First-principles data

[r2SCAN] rock-salt SrS, (110) surface, 10.6 Å thick film: calculated bandgap energy = 2.40 eV [measured: bulk SrS (Fm-3m): band gap = 4.32 eV (an indirect gap, at an unstated temperature)]
[mBJ] ordered MgSiP0.5As1.5 (space group C2, monoclinic), point defect In_Mg, 1 out of 8: calculated maximum bandgap in the neighbourhood of the Fermi energy = 1.661 eV, calculated ε(lowest unoccupied) − ε(highest occupied) = 0.000 eV
[PBEsol] ScBi2InO6 (space group R3, rhombohedral), point defect Cd_Sc, 25% Cd doping: total magnetic moment per cell = 1 μB, max. atomic spin moment ms = 0.162 μB
[r2SCAN] ScV4Al8 (space group I4/mmm, tetragonal), point defect Ga_Al (10-fold site), 1 out of 16: ΔE_sub = -0.06 eV
[MACE-MPA-0 (machine-learned potential)] NbCo8 (space group Immm): mean atomic volume = 11.6 Å³/atom
[r2SCAN] Ba4CaInAl5 (space group P-6m2): a-axis length = 6.041 Å, c lattice constant = 10.91 Å
[HISS+SOC] HfZr2PdNiCuAl3 (space group Pm, monoclinic): DOS within ~0.4 eV of EF = 0.416 states/eV per atom
[PBEsol] TaNb6C2N5 (space group P-6m2, hexagonal), point defect O_N (site 1 of 3), 6.67% O doping: DOS within ~0.4 eV of EF = 0.335 states/eV per atom
[LDA] Cr9Li2Si16 (space group P1, triclinic), small pair separation (remark: doubtful: it includes the strain energy of another functional's geometry): binding energy Eb of the defect pair (negative for attraction) = 0.541 eV
[r2SCAN] Y2PtSi3 (space group P6/mmm, hexagonal), point defect Hf_Y (next to 12 Si), 1 out of 8: DOS within ~0.4 eV of EF = 0.291 states/eV per atom
[PBEsol] Ba3ZrRu2O9 (space group P6_3/mmc, hexagonal), point defect Mo_Ru, 1 out of 4: DOS within ~0.4 eV of EF = 0.370 states/eV per atom, near-EF spin polarization = -9.27 %, total magnetic moment per cell = 0.556 μB, max. atomic spin moment ms = 0.392 μB
[r2SCAN+SOC] filled beta-Mn-type Mo3Pd2N: calculated bandgap energy = 0.00 eV
[PBEsol] ZrPdZn11 (space group P-1), neutral Zn vacancy (next to 2 Pd and 8 Zn), 26-atom cell: DOS within ~0.4 eV of EF = 0.355 states/eV per atom
[PBEsol] OsTe2, (010)-oriented film, around 13 angstroms thick, outermost tellurium swapped out for sulfur: average nearest-neighbor distance = 2.508 Å, thickness d from the bottommost to the topmost atom = 10.68 Å, shortest interatomic distance between a substituted site and the remainder of the film = 2.312 Å
[HSE06] Fe2CoNi3 (space group P-3m1, trigonal), (10-10) surface, 8.5 Å thick film (remark: doubtful: the cells may be in different spin or electronic states, so their differences needn't come from the stated change): DOS within ~0.2 eV of EF = 0.273 states/eV per atom, near-EF spin polarization = -16.34 %, max. atomic spin moment ms = 3.321 μB
[r2SCAN+SOC] Pd2CuAl4 (space group P4/mmm, tetragonal), point defect In_Al, 1 out of 16: ΔE_sub = 0.75 eV
[r2SCAN] Sr3Ag11 (space group C2/m, monoclinic): DOS within ~0.4 eV of EF = 0.321 states/eV per atom
[PBEsol] BaPt2GeBi (space group P2_1/m, monoclinic): mean atomic volume = 22.9 Å³/atom
[revTPSS] CeIrSb (space group Pnma, orthorhombic): calculated ε(lowest unoccupied) − ε(highest occupied) = 0.000 eV
[PBEsol] PtAu3 (space group P-6m2, hexagonal), point defect Ag_Pt, 1 out of 9 (remark: doubtful): ΔE_sub = 0.10 eV
[r2SCAN] ordered W0.5Mo0.5Se1.5Te0.5 (space group P-6m2, hexagonal), point defect V_Se^0 (site 1 of 3), 48-atom host supercell, chemical potentials taken from the elemental phases (remark: doubtful: it includes the strain energy of another functional's geometry): E_form = 3.23 eV
[HSE06] BaNiGe (space group Pnma, orthorhombic), (100) surface, 11.7 Å thick film (remark: doubtful: it includes the strain energy of another functional's geometry): surface formation energy = 0.71 J/m2
[optB88-vdW] Hf2V3Fe (space group R-3m, rhombohedral): DOS within ~0.4 eV of EF = 1.020 states/eV per atom
[r2SCAN] ZnAl (space group P4/nmm, tetragonal), (100) surface, 9.8 Å thick film (remark: doubtful): DOS within ~0.2 eV of EF = 0.284 states/eV per atom
[PBEsol] K2TeI3Br (space group Fmm2, orthorhombic): hole eff. mass (directional harmonic avg.) = 2.329 m_e, G_VRH = 4.89 GPa, Hill-averaged Young's modulus = 12.54 GPa, highest Γ-point phonon frequency of the simulation cell = 152.2 1/cm, mixing enthalpy with respect to I4/mmm K2TeI4 and I4/mmm K2TeBr4 = 4.831 meV per atom, ν_VRH = 0.282
[r2SCAN] Ta (space group Im-3m), Ba substituting for Ta, 1 in 32: DOS within ~0.4 eV of EF = 1.151 states/eV per atom
[HSE06+D3(BJ)] V2Pt3Se5Te5 (space group P1, triclinic), point defect Te_i^0, 30-site supercell: DOS within ~0.4 eV of EF = 0.163 states/eV per atom, near-EF spin polarization = 1.38 %, total magnetic moment per cell = 4.92 μB, max. atomic spin moment ms = 1.590 μB
[HSE06] W2Nb2VCr3C6 (space group Pm): calculated bandgap energy = 0.00 eV
[OFR2] CrMoAg6S8 (space group Amm2, orthorhombic): net spin moment = 0.12 Bohr magnetons per atom
[PBEsol] Ru4FeGa5 (space group P4/mmm, tetragonal), (101) surface, 11.7 Å thick film: average nearest-neighbor distance = 2.502 Å, film thickness measured between the outermost atomic centers = 10.80 Å, shortest nearest-neighbor distance = 2.428 Å
[LDA] AsP5 (space group Cm, monoclinic), isolated sheet, number of layers: 3 (remark: doubtful): CBM depth below vacuum = 4.70 eV
[PBEsol] CaAuInGa (space group Cmc2_1, orthorhombic), (110) surface, 12.5 Å thick film: DOS within ~0.2 eV of EF = 0.404 states/eV per atom